DFT results

PBEsol predicts that KSnGaF$_{6}$ [P312] has a compression modulus of 57 GPa.

HSE06+D3(BJ) predicts that skippenite (Bi$_{2}$Se$_{2}$Te) [R-3m] (under an applied pressure of 3 GPa) has a V/N of 27.3 Å^3/atom. In the lab, Bi2Se2Te (R-3m) at ambient pressure shows a volume of 29.43 Å³/atom (diffraction).

r2SCAN gives LuAgSn [P63mc] a DOS near E$_{F}$ (about ±0.2 eV) of 0.138 states/eV per atom, a Drude plasma energy ħω_p averaged over directions of 2.232 eV, an ab-plane unscreened plasma frequency of 2.518 eV, a directionally averaged resistivity–mean free path product of 61.81 10⁻¹⁶ Ω m², a product of resistivity and electron mean free path in the ab plane of 49.89 10⁻¹⁶ Ω m² and a ρλ product along [001] of 118.4 10⁻¹⁶ Ω m².

PET-OMat-S (machine-learned potential) gives RuWP2 [P63/mmc] a compression modulus of 212 GPa.

HSE06 gives SrMn$_{2}$Sn$_{2}$ [I4/mmm] (remark: without LO-TO splitting) a maximum zone-center phonon frequency (no LO-TO splitting) of 197 cm^-1.

r2SCAN-L gives L10 AuPd [P4/mmm] a DOS near E$_{F}$ (about ±0.4 eV) of 0.804 states/eV per atom, a Drude plasma energy ħω_p averaged over directions of 6.261 eV, an ab-plane unscreened plasma frequency of 6.251 eV, an intraband plasma energy for polarisation parallel to the c axis of 6.282 eV, a directionally averaged resistivity–mean free path product of 9.257 10⁻¹⁶ Ω m² and a product of resistivity and electron mean free path in the ab plane of 9.271 10⁻¹⁶ Ω m².

LC-ωPBE predicts that Cd$_{3}$Zn$_{3}$S$_{2}$Te$_{4}$ [Cm] ((001) in-plane biaxial strain of +1.5%, no out-of-plane cell relaxation) has a calculated E$_{g}$ (direct) of 5.873 eV.

HSE06 predicts that Au$_{3}$Ga$_{2}$ [P-3m1] has a V/N of 18.8 Å^3/atom.

HSE06 gives ScPbO$_{2}$Cl [I4mm] a D$_{calc}$ of 5.842 g/cm^3, an average nearest-neighbor distance of 2.345 Å, a cell length a of 3.771 Å, a lattice parameter c of 12.78 Å and a mean bond length between the Sc site and its 4 nearest neighbours of 2.068 Å.

PBEsol predicts that NaAlPb2O6 [R3] (remark: doubtful) has an ε(0) of 15.0.

LDA+SOC gives ScZrRhCu [F-43m] (+2.25% equibiaxial strain in (001)) a DOS near E$_{F}$ (about ±0.2 eV) of 0.791 states/eV per atom and a ⟨v$_{F}$⟩ of 3.666 10⁵ m/s.

PET-OMat-S (machine-learned potential) predicts that YScAlN$_{3}$ [P3m1] (remark: without LO-TO splitting) has a maximum zone-center phonon frequency (no LO-TO splitting) of 649 cm^-1.

r2SCAN+SOC predicts that Na$_{2}$HgSnCl$_{6}$ [R3] has an enthalpy of formation of -1.38 eV per atom.

PET-OMat-S+D3(BJ) (machine-learned potential) gives GaCl [Cmcm] ([001] axis strained uniaxially by -0.8%) (remark: doubtful: it relaxed to a cell whose proportions differ from the given one's by over 8%) a V/N of 26.3 Å^3/atom.

PBEsol predicts that Ba$_{2}$Zn$_{2}$BiSbF$_{2}$ [P4mm] (remark: without LO-TO splitting) has a maximum zone-center phonon frequency (no LO-TO splitting) of 230 cm^-1.

HSE06 predicts that LaPd$_{2}$ [Fd-3m] has a DOS near E$_{F}$ (about ±0.2 eV) of 0.294 states/eV per atom.

PBEsol gives Eu$_{2}$Co$_{4}$AsP$_{3}$ [Amm2] a D$_{calc}$ of 8.087 g/cm^3, an average nearest-neighbor distance of 2.373 Å, a cell length a of 5.444 Å, a unit-cell parameter b of 5.433 Å, a lattice parameter c of 9.824 Å and a mean bond length between the Co site and its 4 nearest neighbours of 2.235 Å.

SevenNet-0 (machine-learned potential) predicts that ZnYScAl [F-43m] has a v$_{L}$ (polycrystal) of 4.542 km/s, a speed of sound (shear waves, polycrystal) of 1.988 km/s and a Debye temperature from elastic wave velocities of 241.1 K.

PET-MAD-S 1.6+D3(BJ) (machine-learned potential) predicts that In$_{3}$Ga$_{2}$Al$_{2}$P$_{7}$ [I-4m2] has a V/N of 22.2 Å^3/atom.

HSE06 gives Mg3HgTe4 [P-43m] (at 2 GPa) a calculated E$_{g}$ (direct) of 2.064 eV.

r2SCAN predicts that NbRh$_{3}$Ga$_{2}$ [P4/mmm] (with the lattice vectors of VRh$_{3}$Ga$_{2}$) has an average nearest-neighbor distance of 2.569 Å and a mean bond length between the Nb site and its 12 nearest neighbours of 2.794 Å.

r2SCAN gives Ta$_{3}$Rh$_{5}$ [Cmmm] (-0.8% equibiaxial strain in (001)) (remark: without LO-TO splitting) a maximum zone-center phonon frequency (no LO-TO splitting) of 220 cm^-1.

r2SCAN predicts that HfTiMnNi [P4mm] has an enthalpy of formation of -0.26 eV per atom.

EAM (force field) gives TaW4 [I4/mmm] a V/N of 16.2 Å^3/atom.

PBEsol predicts that ScAgS2 [P3m1] has an ε(0) of 18.3.

r2SCAN predicts that δ-Ni2Al3 [P-3m1] has a DOS near E$_{F}$ (about ±0.2 eV) of 0.236 states/eV per atom.

r2SCAN predicts that Ti$_{3}$Rh [Pm-3m] (remark: doubtful) has a min. optical phonon freq. at Γ (imag. as negative) of 43.04 cm^-1.

MACE-MPA-0 (machine-learned potential) gives Mg$_{2}$AgInS$_{4}$ [I-42m] a min. optical phonon freq. at Γ (imag. as negative) of 56.82 cm^-1.

HSE06 gives cubic ReO$_{3}$ a DOS near E$_{F}$ (about ±0.2 eV) of 0.181 states/eV per atom and a ⟨v$_{F}$⟩ of 10.53 10⁵ m/s.

r2SCAN+D4 predicts that Au$_{4}$Al$_{3}$ [I4/mmm] has a DOS near E$_{F}$ (about ±0.2 eV) of 0.145 states/eV per atom.

LDA gives ZrAg$_{2}$In$_{4}$ [P4/mmm] a calculated E$_{g}$ of 0.00 eV.

r2SCAN gives K$_{2}$ZnGeCl$_{6}$ [R3] (remark: doubtful: two programs disagree under PBEsol) a lattice parameter c of 21.11 Å.